First-principles data

HSE06 gives Ag1 Ba1 Ga1 Zn2 (space group I4mm) a ΔH$_{f}$ of -0.3 eV atom⁻¹. r²SCAN gives As1 B1 Ga3 P3 (space group Amm2) a ΔH$_{f}$ of -0.3 eV atom⁻¹. GGA-PBEsol predicts that In6 O12 W1 (space group R-3) (uniaxial [0001] strain of -2.4%) has a calculated energy band gap of 2.1 eV. GGA-PBEsol predicts that Pb6S5Se (space group C2/m) has a calculated min. direct gap of 0.186 eV. HSE12s gives TaNb2Mo (space group Immm) a density of electronic states g(E) within roughly 0.2 eV on either side of the Fermi level of 0.820 states/eV per atom and an average v$_{F}$ of 5.087 10⁵ m/s. r²SCAN gives CdPtSn2O6 (space group Cmmm) (at 6 GPa) a lowest zone-center optical phonon frequency (negative if imaginary) of 74.20 cm^-1. HSE06 gives Ga2 Hf1 N4 Zn1 (space group I-42m) a calculated energy band gap of 3.4 eV. optB88-vdW predicts that Cl5 Cs2 Zn1 (space group P4/mmm) has a calculated energy band gap of 0.0 eV. GW (G0W0@HSE06) gives LiNbO2 (space group P63/mmc) (-2% uniaxial strain along [11-20]) a calculated energy band gap of 2.6 eV. GAM gives Ag1 Cd1 Cu1 S4 Sn1 (space group I-4) a ΔH$_{f}$ of -0.3 eV atom⁻¹. r²SCAN predicts that MgZnSSe (space group P63mc) has a cell parameter a of 4.015 Å, a lattice parameter c of 13.02 Å, a crystal density of 3.669 g/cm3, a mean nearest-neighbour distance of 2.394 Å, a minimum first-shell distance around S of 2.338 Å and a longest S–neighbour distance in the first coordination sphere of 2.436 Å. PET-OMAD-S (machine-learned potential) predicts that S1 Ti2 (space group P6$_{3}$/mmc) has a cell volume per atom of 15 Å3/atom. Experimentally, S1 Ti2 (Pnnm) has a volume of 14.72 Å³/atom (diffraction).